We ran HSE06 on CsRbAg6Te4 (C2/m) (-0.8% uniaxial strain along [001]) and found that its average volume per atom is 39.8 A^3/atom.
When BePbSTe (I-4m2, no. 119) is calculated with SevenNet-l3i5 (machine-learned potential), the average volume per atom is 25.0 A^3/atom.
We ran PBEsol on ordered K0.5Na0.5NbO3 (Amm2, no. 38) and found that its average volume per atom is 12.6 A^3/atom.
When unstrained MgSiP2 (I-42d) is measured, the volume is 20.65 Å³/atom (diffraction). We ran PBEsol on chalcopyrite magnesium silicon phosphide (+0.5% uniaxial strain along [100]) and found that its average volume per atom is 20.7 A^3/atom.
We ran SevenNet-l3i5 (machine-learned potential) on Ag3Pt2 (R-3m, no. 166) and found that its average volume per atom is 16.8 A^3/atom.
We ran r²SCAN on ScLaP2 (R-3m, no. 166) and found that its average volume per atom is 23.1 A^3/atom.
We ran SevenNet-0 (machine-learned potential) on Fe3Pt2PdNi6 (Pmm2) and found that its average volume per atom is 12.3 A^3/atom.
In experiments on Ti2Pd (I4/mmm), the volume is 16.00 Å³/atom (diffraction). When MoSi2-type Ti2Pd (I4/mmm) is calculated with BEEF-vdW, the average volume per atom is 16.3 A^3/atom.
We ran vdW-DF-cx on IrLa2Ba (R-3m, no. 166) (+0.5% biaxial strain in the (0001) plane) and found that its average volume per atom is 37.0 A^3/atom.
We ran HSE06 on Ge2ZrSnO6 (P4/mmm, no. 123) and found that its average volume per atom is 13.3 A^3/atom.
In experiments on V2MgO4 (Fd-3m), the volume is 10.66 Å³/atom (diffraction). We ran PBEsol on V2MgO4 (Cmcm, no. 63) (spins ferromagnetic) and found that its average volume per atom is 9.3 A^3/atom.
When PdHg2 (C2/m) is calculated with r²SCAN, the average volume per atom is 20.2 A^3/atom.
When GaAuTe2 (I4/mcm, no. 140) is calculated with PBEsol, the average volume per atom is 23.2 A^3/atom.
We ran PBEsol on Pb7SnIr2 (Cm, no. 8) (+1% biaxial strain in the (001) plane) and found that its average volume per atom is 25.9 A^3/atom.
When TiZnCl6 (Fm-3m, no. 225) is calculated with vdW-DF, the average volume per atom is 29.8 A^3/atom.
We ran r²SCAN on MoZnN2 (P6_3mc, no. 186) and found that its average volume per atom is 10.5 A^3/atom.
When Y4La (I4/m, no. 87) is calculated with PBEsol, the average volume per atom is 31.7 A^3/atom.
Measurements on Al4CoLa (Pmma) find a volume of 18.40 Å³/atom (diffraction). When Al4CoLa (Cmcm, no. 63) is calculated with PBEsol, the average volume per atom is 18.1 A^3/atom.
We ran BEEF-vdW on Sc4AsTeSeS (Imma, no. 74) (Imma order with 50% unlike pairs) and found that its average volume per atom is 21.3 A^3/atom.
When Ga3NiSc3Ge2 (P-62m, no. 189) is calculated with LDA, the average volume per atom is 15.9 A^3/atom.
We ran PBEsol on Sn2Te3 (P1) (+0.5% biaxial strain in the (001) plane) and found that its average volume per atom is 31.1 A^3/atom.
When PdV5 (C2/m, no. 12) is calculated with r2SCAN+rVV10, the average volume per atom is 13.3 A^3/atom.
Experimentally, Ta3B4 (Immm) has a volume of 10.30 Å³/atom (diffraction). When Ta3B4 (Immm, no. 71) is calculated with PET-OMat-S (machine-learned potential), the average volume per atom is 10.4 A^3/atom.
When Zr3Si5C8 (P3m1, no. 156) is calculated with r²SCAN, the average volume per atom is 12.5 A^3/atom.